Computed values

With r²SCAN, we obtain for Au substituting for Zn (site 4 of 5) in Ba2Zn7Al (P-4m2) (14.3% Au) an a of 4.495 Å, a length of lattice vector c of 10.99 Å, a mean distance between the dopant and its 5 nearest neighbours of 2.688 Å and a volume change per atom of 0.467 %. Calculations on SmTlSe2 (R-3m) with GGA-PBEsol yield a net magnetization of 1.27 μB per atom. With LDA, we obtain for CoPt$_{2}$Ni intermetallic (Pmm2, No. 25) an electronic density of states near the Fermi level (within about 0.2 eV) of 1.215 states/eV per atom, a mean carrier speed at the Fermi energy of 2.814 10⁵ m/s, a spin polarization around the Fermi energy of -55.74 % and a largest single-site spin moment (m$_{max}$) of 1.859 Bohr magnetons. With HSE, we obtain for Ca$_{4}$Cu$_{2}$S$_{3}$O$_{3}$ (C2, No. 5) (remark: doubtful: it includes the strain energy of another functional's geometry) an E$_{form}$ of -1.75 eV atom⁻¹. With r2SCAN+D3(BJ)-ATM, we obtain for a neutral arsenic monovacancy (site 8 of 8) in ordered In$_{0.875}$Al$_{0.125}$As (R3m, No. 160) (48-atom cell, from the pure elements) (remark: doubtful: it includes the strain energy of another functional's geometry) a formation energy of 3.83 eV. Calculations on a neutral chromium monovacancy in titanium chromium carbide TiCrC (R3m, No. 160) (36-atom cell) with HSE yield an electronic density of states near the Fermi level (within about 0.4 eV) of 0.499 states/eV per atom. Calculations on L10 VPt(101) (19.8 Å film) with LDA yield a work function φ of 5.12 eV. With r2SCAN+SOC, we obtain for Rb$_{2}$TcBr$_{2}$I$_{4}$(001) (C2/m, No. 12) (12.6 Å film) an electronic density of states near the Fermi level (within about 0.2 eV) of 1.188 states/eV per atom. Calculations on the (100) facet of Hf$_{2}$Ir intermetallic (I4/mmm, No. 139) (4.9 Å film) with GGA-PBEsol yield an electronic density of states near the Fermi level (within about 0.2 eV) of 1.112 states/eV per atom. Calculations on an iron atom occupying a manganese lattice site (site 1 of 2) in manganese germanide Mn$_{3}$Ge (I4/mmm, No. 139) (1 in 24) with r²SCAN (remark: doubtful) yield a substitution energy E$_{sub}$ of 0.74 eV. Calculations on a nanosheet of aluminum selenide Al$_{2}$Se$_{3}$ (P3m1, No. 156) (1 layer) with sX-LDA yield a computed band gap E$_{g}$ of 1.86 eV. In the lab, bulk Al2Se3 (defect wurtzite, P63mc) shows a band gap of 3.1 eV (300 K). With r²SCAN, we obtain for Hf$_{6}$CN$_{5}$(100) (C2/m, No. 12) (6.8 Å film) an electronic density of states near the Fermi level (within about 0.2 eV) of 0.238 states/eV per atom. Calculations on TaGaOCl4 (C2, No. 5) with r2SCAN+rVV10 yield a conduction-band effective mass of 1.13 m_0. Calculations on Nb substituting for Si in chalcopyrite CdSiAs2 (I-42d) (1 in 8) with HSE (remark: doubtful) yield a computed maximum gap around the Fermi energy of 0.840 eV, a net μ$_{spin}$ per cell of 1 Bohr magnetons and a largest single-site spin moment (m$_{max}$) of 0.725 Bohr magnetons. In the lab, undoped CdSiAs2 (chalcopyrite, I-42d) shows a band gap of 1.55 eV (at Γ). With MS-PBEl, we obtain for a barium atom occupying a lanthanum lattice site in lanthanum platinum arsenide LaPtAs (P$\bar{6}$m2, No. 187) (1 in 12) an electronic density of states near the Fermi level (within about 0.4 eV) of 0.371 states/eV per atom. With GGA-PBEsol, we obtain for Pd$_{2}$AuSn$_{4}$ intermetallic (R$\bar{3}$m, No. 166) (remark: without LO-TO splitting) a highest-frequency Γ mode without LO–TO splitting of 180 cm-1. With optPBE-vdW, we obtain for a neutral indium self-interstitial in In$_{5}$NP$_{4}$ (Cm, No. 8) (30-atom cell, from the pure elements) (remark: doubtful: it includes the strain energy of another functional's geometry) a formation energy of 1.16 eV. Calculations on UBi$_{2}$ intermetallic (P4/nmm, No. 129) with r²SCAN (remark: not the ground state) yield an atomic volume of 31.0 A^3/atom. Measurements on it find a volume of 29.33 Å³/atom (diffraction). Calculations on the (11-20) surface of Na2CdSTe (P3m1) (9.1 Å film) with r²SCAN yield a computed smallest direct gap of 2.258 eV. With HISS, we obtain for ordered Cd$_{0.2}$Zn$_{0.8}$S (Imm2, No. 44) a computed smallest direct gap of 3.418 eV and a direction-averaged hole mass m$_{h}$ (harmonic mean) of 0.494 m_0. Measurements on Cd0.2Zn0.8S (alloy, F-43m) find a band gap of 3.25 eV (film, 190 nm, optical absorption). Calculations on a tantalum atom occupying a zirconium lattice site in hafnium zirconium boride HfZr$_{2}$B$_{6}$ (P6/mmm, No. 191) (1 in 12) with r²SCAN yield a substitution energy E$_{sub}$ of 0.99 eV. Calculations on the (101) surface of AuPb3 (I-42m) (8.0 Å film) with HSE yield a computed band gap E$_{g}$ of 0.00 eV. In experiments on bulk AuPb3 (tetragonal, I-42m), the band gap is 0 eV (a metal, no gap). With MACE-MPA-0 (machine-learned potential), we obtain for Fe2IrRh6 (C2/m) a minimum optical phonon frequency ω$_{min}$ at the Γ point (imaginary modes negative) of 95.13 cm-1. Calculations on Au substituting for Zn (site 3 of 3) in YZn12 (C2/m) (1 in 24) with HSE yield an electronic density of states near the Fermi level (within about 0.4 eV) of 0.207 states/eV per atom. Calculations on the (10$\bar{1}$1) facet of uranium nitride U$_{2}$N$_{3}$ (P$\bar{3}$m1, No. 164) (8.3 Å film) with GGA-PBEsol yield an electronic density of states near the Fermi level (within about 0.2 eV) of 1.393 states/eV per atom, a spin polarization around the Fermi energy of 79.14 % and a largest single-site spin moment (m$_{max}$) of 1.205 Bohr magnetons. With r²SCAN, we obtain for RuIn2BiO8 (Cmmm) (remark: doubtful: a missing or small moment may come from starting with too little spin, or none) an electronic density of states near the Fermi level (within about 0.4 eV) of 0.195 states/eV per atom, a spin polarization around the Fermi energy of 61.00 % and a largest single-site spin moment (m$_{max}$) of 0.642 Bohr magnetons. With r2SCAN+SOC, we obtain for the scandium hafnium tantalum nitride Sc$_{4}$Hf$_{3}$TaN$_{8}$ (R$\bar{3}$m, No. 166) an electronic density of states near the Fermi level (within about 0.4 eV) of 0.252 states/eV per atom. Calculations on the (010) facet of cesium potassium bromide CsK$_{2}$Br$_{3}$ (Immm, No. 71) (6.9 Å film) with PBEsol+D3(BJ) (remark: doubtful: it includes the strain energy of another functional's geometry) yield a surface energy γ of 0.19 J m-2. Calculations on the (100) surface of MoNi8 (I4/mmm) (3.7 Å film) with AM05 yield an electronic density of states near the Fermi level (within about 0.2 eV) of 1.714 states/eV per atom, a spin polarization around the Fermi energy of -56.88 % and a largest single-site spin moment (m$_{max}$) of 0.652 Bohr magnetons. With HISS+SOC, we obtain for the (010) facet of gallium aluminum antimonide GaAl$_{2}$Sb$_{3}$ (Cc, No. 9) (19.5 Å film) a computed smallest direct gap of 1.506 eV. Calculations on In substituting for Ga in Mn2Zn5Ga (Pbam) (1 in 4) with BEEF-vdW yield an electronic density of states near the Fermi level (within about 0.4 eV) of 0.462 states/eV per atom, a spin polarization around the Fermi energy of -16.33 %, a net μ$_{spin}$ per cell of 20.34 Bohr magnetons and a largest single-site spin moment (m$_{max}$) of 2.780 Bohr magnetons. With vdW-DF3-opt2, we obtain for a gallium atom occupying a gold lattice site in fluorite-type AuAl$_{2}$ (7.69% Ga) an electronic density of states near the Fermi level (within about 0.4 eV) of 0.266 states/eV per atom.